Na2Cu(CO3)2·3H2O (P21/c): calculated and measured properties

Density
- calculated, r²SCAN+U+rVV10: 2.41 g/cm³
- calculated, r²SCAN+rVV10: 2.41 g/cm³
- lab: 2.27 g/cm³ (chalconatronite)
- lab: 2.314 g/cm³ (single crystal)
- lab: 2.31 g/cm³ (chalconatronite, calculated from X-ray cell)

Volume
- calculated, r²SCAN+rVV10: 9.79 Å³/atom
- calculated, r²SCAN+U+rVV10: 9.78 Å³/atom
- lab: 10.16 Å³/atom (diffraction)
- lab: 10.18 Å³/atom (293 K, diffraction)